Computed values

| crystal | symmetry | system | theory | remark | result | expt. |
|---|---|---|---|---|---|---|
| CsCl-type TlBr | Pm-3m, No. 221 | - | revTPSS | - | computed band gap 1.87 eV | band gap = 2.7 eV (CsCl type, approximate) |
| LaNi12B6 | Cmc21 | - | PBE+D3 | - | longitudinal speed of sound 6.58 km/s; transverse speed of sound 3.59 km/s; Debye temperature 550 K | - |
| chalcopyrite SnCdAs2 | I-42d, No. 122 | - | r²SCAN+D4 | - | lattice constant a 6.120 Å; lattice constant c 11.978 Å | a = 6.084, c = 11.916 Å (chalcopyrite) |
| Mo2FeBi3O12 | C2/c, No. 15 | - | DFT (PBE) | of the electrons alone, at long wavelengths | refractive index 2.47; birefringence 0.184 | - |
| ottemannite Sn2S3 | Pnma | - | HSE06 hybrid DFT | - | computed band gap 1.61 eV | band gap = 1.09 eV |
| cubic CaCsCl3 | - | lattice parameters and atomic positions from r2SCAN+rVV10 | G₀W₀@r²SCAN | - | computed least direct gap 8.80 eV | - |
| cubic ZrCaO3 | Pm-3m, No. 221 | - | r²SCAN0 | - | volume 13.7 Å³ per atom | volume = 12.99 Å³/atom (diffraction) |
| antifluorite Li2Se | Fm-3m | - | r2SCAN meta-GGA | - | cohesive energy 3.33 eV per atom | cohesive energy = 3.34 eV per atom (heats of formation) |
| TlInP2Se6 | P-1 | - | revPBE | it relaxed far from the starting structure | volume 38.0 Å³ per atom | volume = 26.06 Å³/atom (175 K, diffraction) |
| monoclinic TiBa2O4 | - | - | HSE06 hybrid DFT | - | computed least direct gap 5.88 eV | - |
| FeSi-type AlPt | - | - | r²SCAN+rVV10 | - | cohesive energy 6.02 eV per atom | - |
| monoclinic TaInO4 | - | r2SCAN-optimized structure | G₀W₀@r²SCAN, plus r²SCAN's shift by spin-orbit coupling | - | computed band gap 5.70 eV | - |
| wolframite NbInO4 | - | - | LAK | - | volume 12.4 Å³ per atom | volume = 11.96 Å³/atom (diffraction) |
| 1T-ZrSe2 | - | - | DFT (PBEsol) | - | volume 24.6 Å³ per atom | - |
| γ-CuBr | F-43m | - | PET-OMAD, harmonic, on a structure that the potential relaxed and DFT didn't | without LO-TO splitting | highest zone-center phonon 143 cm⁻¹ | highest zone-centre phonon = 135 cm⁻¹ (77 K, inelastic neutron scattering) |
| AlScO3 perovskite | Pnma, No. 62 | - | vdW-DF-cx | - | formation energy -3.45 eV per atom | - |
| In4P6S18 | P21/c, No. 14 | - | DFT (PBEsol) | - | volume 22.7 Å³ per atom | volume = 22.39 Å³/atom (diffraction) |
| chalcopyrite ZnSiP2 | - | - | RPBE | - | lattice constant a 5.468 Å; lattice constant c 10.611 Å | a = 5.4, c = 10.44 Å |
| La2O6S | C2/c, No. 15 | - | B3LYP | - | computed band gap 7.04 eV | band gap = 5.3 eV (monoclinic) |
| Ca5(BO3)3F | Cm | - | r²SCAN+rVV10 | - | cohesive energy 6.41 eV per atom | - |
| 6H-ZnBa3Sb2O9 | - | - | BLYP | - | volume 15.5 Å³ per atom | volume = 14.29 Å³/atom (diffraction) |
| Ba2ZnSi2O7 | C2/c | - | BLYP | - | lattice constant a 8.611 Å; lattice constant b 10.960 Å; lattice constant c 8.629 Å; cell angle β 110.75 degrees | - |
| CoP3 | Im-3, No. 204 | - | r2SCAN meta-GGA | - | bulk modulus 156 GPa | bulk modulus = 152 GPa (skutterudite) |
| cubic ZnS | - | - | vdW-DF2 | - | longitudinal speed of sound 5.15 km/s; transverse speed of sound 2.84 km/s; Debye temperature 334 K | longitudinal speed of sound = 5.36 km/s (sphalerite), transverse speed of sound = 2.56 km/s (sphalerite, mean value for mineral), Debye temperature = 340 K (β (cubic), single crystal) |
| R-phase FeBiO3 | - | - | r2SCAN meta-GGA | - | formation energy -1.48 eV per atom | - |
| chalcopyrite AgGaS2 | I-42d | - | HSE06+D3 | - | computed band gap 2.36 eV | band gap = 2.58 eV |
| sulvanite NbCu3Se4 | - | - | r²SCAN+D4 | - | formation energy -0.58 eV per atom | - |
| EuIrGe3 | I4mm | - | r²SCANh | - | volume 19.7 Å³ per atom | - |
| AgLaSb2 | P4/nmm, No. 129 | - | RPBE | - | lattice constant a 4.468 Å; lattice constant c 11.124 Å | a = 4.39, c = 10.84 Å (tetragonal high-temperature phase) |
| Ag2GeS3 | Cmc21, No. 36 | - | vdW-DF2 | - | computed band gap 0.12 eV | optical gap = 2.04 eV (extrapolated as for an indirect gap, at an unstated temperature, by diffuse reflectance, on a polycrystalline sample) |
| LiLuF4 | I41/a | - | PBE+D3 | - | computed least direct gap 7.52 eV | band gap = 11.0 eV (scheelite) |
| antifluorite Li2S | Fm-3m | - | r2SCAN meta-GGA | - | cohesive energy 3.54 eV per atom | cohesive energy = 3.59 eV per atom (heats of formation) |